Compound & Space group & Case & Functional & Calculated bandgap [eV] & lab value \\
\hline
MgSc2HfO6 & R-3 & - & HSE06 hybrid DFT & 6.44 & - \\
ScGaZnO4 & R3m & - & HISS & 5.15 & - \\
Cu3AuSn2 & P-3m1 & - & DFT-LDA & 0.00 & - \\
In3AuO6 & P-1 & - & HSE06 hybrid DFT & 2.60 & - \\
RbLiO6 & C2/m & - & r2SCAN meta-GGA & 0.00 & - \\
AuCu & Pm-3m & - & HSE06 hybrid DFT & 0.00 & - \\
Co2InGe2 & P-3m1 & - & HSEsol & 0.00 & - \\
CaIrRuGe2 & I-4m2 & - & optB86b-vdW & 0.00 & - \\
Ca2RhPt3 & R-3m & +6.75% shear strain between [1-100] and [0001] & HSE06 hybrid DFT & 0.00 & - \\
BeZnS2 & P-4m2 & -1.5% uniaxial strain along [001] & DD-r2SCANH & 4.64 & - \\
TaIr & Pnma & - & HISS & 0.00 & - \\
RbNaZnS2 & C2/c & +1.8% shear strain between [010] and [100] & HSE06 hybrid DFT & 3.45 & - \\
MgCdSTe & P3m1 & +1% uniaxial strain along [0001] & HSE06 hybrid DFT & 1.51 & - \\
tetradymite (Bi2Te2S) & R-3m & - & DD-r2SCANH+SOC & 0.25 & band gap 0.22 eV (polycrystal, from the Seebeck coefficient against temperature) \\
Sr4Sb2O & I4mm & - & WC & 0.91 & - \\
MgB2O4 & Cccm & - & HSE06 hybrid DFT & 7.63 & - \\
MoAs2 & C2/m & - & r2SCAN+D3(BJ) & 0.00 & band gap 0 eV (a metal, no gap) \\
BaY2O4 & Fd-3m & +0.75% biaxial strain in the (110) plane & HSE06 hybrid DFT & 4.79 & - \\
BaZnO2 & R-3m & at 3 GPa & revPBE0 & 4.73 & - \\
In2Ga2AsSb3 & Pmm2 & +2% biaxial strain in the (100) plane & TPSS & 0.00 & - \\
SrBaSeTe & R3m & - & WC & 1.60 & - \\
Ti2Pt2GaSb & I-42d & - & DD-RSH-CAM & 1.16 & - \\
KInO2 & R-3m & - & CAM-B3LYP & 6.72 & - \\
ScGaN2 & Cm & -2% uniaxial strain along [010] & DD-r2SCANH & 3.56 & - \\